Simulation summary

| Crystal | Symmetry | System | expt. | Method | Remark | Result |
|---|---|---|---|---|---|---|
| HfTiC2 | R-3m | Ag substituting for Ti, 1 in 7 | - | PBE | doubtful: it includes the strain energy of another functional's geometry | substitution energy 6.91 eV |
| NdLaBr4 | No. 12 | two-dimensional structure, 1 layer thick | - | PBE+D3(BJ) | - | cleavage energy 0.32 J/m2 |
| NaCl-type CsI | - | neutral I vacancy defect (VI), 32-atom simulation cell | - | PBEsol | - | mean outward shift of the defect site's first shell of neighbours -0.003 Å; largest shift of a host atom 0.004 Å |
| BN | - | neutral N-on-B antisite in a sheet, 32-atom cell | - | PBEsol | - | height between the outermost atoms 0.571 Å; mean outward shift of the defect site's first shell of neighbours -0.049 Å; largest shift of a host atom 0.088 Å |
| WMoS2Se2 | Cm | sheet, 2 layers | - | LDA | doubtful | ionization energy 5.45 eV |
| LiGe2N3 | No. 36 | - | band gap = 3.9 eV (powder, diffuse reflectance) | PBEsol0 | - | calculated band gap 5.04 eV |
| Pt4GeSi(100) surface | No. 12 | 6.6 Å thick film | - | PBEsol | - | mean distance to the nearest neighbour 2.404 Å; distance between the film's outermost nuclei 4.349 Å; shortest distance between two atoms 2.336 Å |
| SnSi2Ge3 | No. 156 | Bi dopant on a Ge site (BiGe) (next to 1 Si and 3 Sn), 1-in-12 replacement | - | PBE | doubtful | density of states within about 0.4 eV of the Fermi level 0.180 states/eV per atom |
| cubic Li3Bi | No. 225 | Ca dopant on a Li site (CaLi) (next to 4 Bi and 4 Li), 1-in-24 replacement | - | PBE+D3(BJ) | doubtful: it includes the strain energy of another functional's geometry | substitution energy 0.85 eV |
| rhombohedral Bi(11-20) surface | No. 166 | 6.9 Å thick film | - | PBE | - | mean distance to the nearest neighbour 2.956 Å; distance between the film's outermost nuclei 4.296 Å; shortest distance between two atoms 2.866 Å |
| ilmenite-type LiNbO3 | R-3 | (0001) surface, 4.7 Å film | - | LDA | - | ionization energy 6.96 eV |
| CuAl2S4 | No. 160 | two-dimensional structure, 1 layer thick | - | PBE+D3(BJ) | - | mean distance to the nearest neighbour 2.250 Å; height between the outermost atoms 9.129 Å; lattice constant a 3.537 Å |